Simulation summary

Calculations on PdNiAgIn2 [P3m1, #156] (+1.5% biaxial strain in the (0001) plane) with LDA yield a N(E) within ~0.2 eV of EF of 0.513 states/eV per atom.

With PBEsol, we obtain for CoV2 [Fm-3m, #225] a V/N of 14 A^3/atom.

With r2SCAN, we obtain for 1T-hafnium ditelluride [P-3m1, #164] a N(E) within ~0.2 eV of EF of 0.156 states/eV per atom and a mean Fermi speed of 3.664 10⁵ m/s.

With PBE, we obtain for Ge4TeSe3 [R3m] (at 8 GPa) a V/N of 21 A^3/atom.

Calculations on ThFe2 [Fd-3m, #227] (on the lattice of ThOs2) with r2SCAN yield a N(E) within ~0.2 eV of EF of 1.177 states/eV per atom, a spin polarisation in the vicinity of the Fermi level of -31.94 % and a highest spin magnetic moment among all atomic sites of 2.813 μ_B.

Calculations on Y2SiWO8 [I-4, #82] with GLLB-SC yield a calculated band gap of 5.0 eV.

Calculations on InBAl2N4 [P3m1, #156] with PBE yield an average electron effective mass of 0.29 m_e.

With HSE06@PBE, we obtain for SrMgS2 [R-3m, #166] a calculated Eg^dir of 4.285 eV.

With r2SCAN, we obtain for MnSe [P63/mmc] (at 4 GPa) (remark: not the ground state; doubtful: it relaxed to a cell whose proportions differ from the given one's by over 8%) a calculated band gap of 0.0 eV. In experiments on MnSe (NaCl type, Fm-3m) at ambient pressure, the band gap is 2.5 eV.

With PBEsol, we obtain for calcite-type aluminum orthoborate (+3% biaxial strain in the (0001) plane) a V/N of 8 A^3/atom. In the lab, unstrained AlBO3 (R-3c) shows a volume of 7.91 Å³/atom (diffraction).

Calculations on TaNiAl2 [I-4m2] (+3% uniaxial strain along [110], other dimensions held) with PBE yield a N(E) within ~0.2 eV of EF of 0.798 states/eV per atom, a mean Fermi speed of 3.131 10⁵ m/s, an E_strain of 11.90 meV/atom and a uniaxial stress (tension positive) of 8.050 GPa.

Calculations on orthorhombic osmium diboride with LDA yield a N(E) within ~0.2 eV of EF of 0.207 states/eV per atom.

With rev-vdW-DF2, we obtain for Zn4SSe3 [Pmm2, #25] (at 6 GPa) an a of 3.510 Å, a lattice parameter b of 3.564 Å, a cell parameter along the c axis of 11.70 Å, a mass density of 6.019 g cm⁻³, an average nearest-neighbor distance ⟨dNN⟩ of 2.487 Å and a minimum distance from Se to its nearest neighbors of 2.527 Å.

With PBEsol, we obtain for SrPbSn2O6 [P4/mmm] a V/N of 13 A^3/atom.

Calculations on Ni3SiO5 [P4/nmm, #129] with r2SCAN yield a highest spin magnetic moment among all atomic sites of 1.690 μ_B.

Calculations on Ba2SbI [P4/mmm] (+1.6% biaxial strain in the (001) plane) with PBE yield an E_strain of 3.882 meV/atom and a ⟨σ∥⟩ (tension positive) of 0.848 GPa.

Calculations on TiB2 [P6/mmm] (on the lattice of HfB2) with PBE yield a N(E) within ~0.2 eV of EF of 0.155 states/eV per atom, a mean Fermi speed of 4.266 10⁵ m/s, an intraband plasma frequency ωp (isotropic average) of 3.355 eV, a Drude ħω_p (ab-plane component) of 3.400 eV, a ħω_p,c of 3.262 eV and a directionally averaged resistivity–mean free path product of 24.73 10⁻¹⁶ Ω m².

Calculations on GeSb2S2Te2 [R3m, #160] with r²SCAN+rVV10 yield a lowest optical phonon frequency at Γ (imaginary shown as negative) of 37.65 1/cm.

Calculations on Na2MoSe4 [P-62m, #189] with AM05 (remark: doubtful: the gap is so narrow that the bands may be crossed or inverted) yield a calculated band gap of 0.1 eV.

With SevenNet-0+D3(BJ) (machine-learned potential), we obtain for beryllium oxide [F-43m, #216] a ΔEf of -2.8 eV per atom. In the lab, BeO (wurtzite, P63mc) shows a formation enthalpy of -609.6 kJ/mol (298 K).

Calculations on K2Ca2AsSb [P4mm, #99] with MACE-MPA-0 (machine-learned potential) yield an elastic stiffness constant C44 of 8.93 GPa, a Poisson's ratio (Voigt–Reuss–Hill average) of 0.285, an isotropic aggregate VP of 3.855 km s⁻¹, a polycrystalline transverse sound velocity of 2.115 km s⁻¹ and a Debye characteristic temperature from elastic data of 213.5 K.

Calculations on rock salt barium sulfide (at 3 GPa) with HSE06 yield a calculated Eg^dir of 3.207 eV. As measured, BaS (NaCl structure, Fm-3m) at ambient pressure has a smallest direct gap of 3.94 eV (2 K, at X).

With PBE, we obtain for Na2NiO6 [R-3, #148] (on the lattice of Na2PdO6) a N(E) within ~0.2 eV of EF of 0.653 states/eV per atom, a spin polarisation in the vicinity of the Fermi level of -63.71 % and a highest spin magnetic moment among all atomic sites of 0.855 μ_B.

Calculations on ZrTiSiGe [Pmm2] with optB86b-vdW (remark: doubtful: it includes the strain energy of another functional's geometry) yield a ΔEf of -0.6 eV per atom.